DFT results

We ran r2SCAN+rVV10 on Ta7O15 (space group I-4m2) and found that its computed Eg is 0.00 eV. When MgI2·2H2O (space group C2/m) is calculated with DFT-HSE06, the computed Eg is 4.87 eV. When Y2TcH6 (space group Fm-3m) is calculated with isotropic Eliashberg theory in PBEsol, the superconducting Tc within the isotropic approximation to Eliashberg theory is 20.7 K. When CaPbClF3 (space group P4/nmm) is calculated with G0W0@r2SCAN, before the exciton, the computed G0W0 band gap without excitonic effects is 6.13 eV. We ran DFT-r2SCAN on Pd3Ga (space group Pm-3m) (wavelength: 633, thickness: 10) and found that its smallest principal value of ħω_p is 5.35 eV, its reflectance R at λ = 633 nm is 62 %, its LSPR quality factor −ε′/ε″ (λ = 633 nm) is 0.00, its CIELAB lightness is 84, its color coordinate a* is -3 and its b* (yellowness/blueness) is 1. We ran r2SCAN+rVV10 on Cs3PSe4 (space group Pnma) and found that its computed Eg is 2.38 eV. We ran DFT-r2SCAN on potassium azide (space group R-3m) and found that its static dielectric constant ε0 is 8.2. When KN3 (I4/mcm) is measured, the static permittivity is 6.9. We ran r2SCAN+rVV10 on RbMgSbCl6 (space group F-43m) and found that its magnetization M is 0.00 Bohr magnetons per atom. When Be2ThF8 (space group I-4m2) is calculated with DFT-r2SCAN, the formation energy from the elements is -3.87 eV per atom. We ran r2SCAN+D4 on Ga3Sb2H3 (space group P21) and found that its formation energy from the elements is 0.01 eV per atom. We ran r2SCAN+rVV10 on Sr2NbO3N (space group Imm2) and found that its V/N is 14.8 Å³ per atom. We ran r2SCAN+rVV10 on ZrSn (space group F-43m) and found that its V/N is 35.2 Å³ per atom. We ran DFT-r2SCAN on YTh (space group P4/mmm) and found that its magnetization M is 0.00 Bohr magnetons per atom. We ran DFT-r2SCAN on LiAu5 (space group P-62m) and found that its magnetization M is 0.00 Bohr magnetons per atom. When Zn2BeI6 (space group C222) is calculated with r2SCAN+rVV10, the calculated density is 4.77 g/cm^3, the energy above the lowest-energy combination of other phases is 5 meV atom⁻¹ and the atomisation energy per atom is 2.43 eV per atom. We ran DFT-HSE06 on SrCdSn2O6 (space group R3) and found that its computed Eg is 3.27 eV. We ran r2SCAN+rVV10 on Zn2PoO3Cl2 (space group Pnma) (remark: without LO-TO splitting) and found that its highest phonon wavenumber at q = 0 (without LO–TO splitting) is 706 1/cm. We ran r2SCAN+rVV10 on Ba3TeO4Br2 (space group Amm2) and found that its phonon mean free path at which the normalized cumulative κL reaches 0.5 (BTE with r2SCAN, T = 300 K) is 17.3 nm, its direction-averaged phonon thermal conductivity of the isotopically pure crystal at 300 K from the Boltzmann transport equation with r2SCAN is 2.33 W/m-K, its four-phonon contribution to the total scattering rate of heat-carrying phonons at 300 K (BTE, r2SCAN) is 11 % and its phonon thermal conductivity κph in the direction where it is highest, from the Boltzmann equation with r2SCAN at 300 K is 3.14 W/m-K. We ran G0W0 with spin-orbit coupling on LuAg3Sc2S6 (space group P-31m) and found that its computed Eg is 2.20 eV. We ran DFT-HSE06 on NaTaO2F2 (space group Pnc2) and found that its computed lowest direct bandgap is 5.03 eV and its computed band gap with SOC is 4.96 eV. When ZrO(SO4) (space group Cmcm) is calculated with r2SCAN+D4, the magnetization M is 0.00 Bohr magnetons per atom. When BaAl4O7 (space group Pnma) is calculated with DFT-HSE06, the computed lowest direct bandgap is 6.27 eV. We ran optB86b-vdW on demicheleite-(Cl) (bismuth thiochloride) and found that its computed Eg is 1.79 eV. In the lab, it shows a band gap of 1.89 eV (experimental value quoted from Springer Materials). We ran DFT-HSE06 on ordered LiHg0.5Zn0.5Sb (space group P-4m2) and found that its magnetization M is 0.00 Bohr magnetons per atom.